At the PBEsol level, Au3AgBi2In2 [Pmm2] shows a mean atomic volume of 21.9 Å^3/atom.

At the PBEsol level, MgCdSe2 [P-6m2] shows a mean atomic volume of 25.8 Å^3/atom.

When unstrained TiPt (Pm-3m) is measured, the volume is 16.26 Å³/atom (diffraction). At the MACE-MPA-0 (machine-learned potential) level, alpha-TiPt (ε_[010] = +1.5%, uniaxial) shows a mean atomic volume of 15.7 Å^3/atom.

According to PBEsol, Ti2Ta5 [I4/mmm] (-2.4% biaxial strain in the (100) plane) has a mean atomic volume of 17.0 Å^3/atom.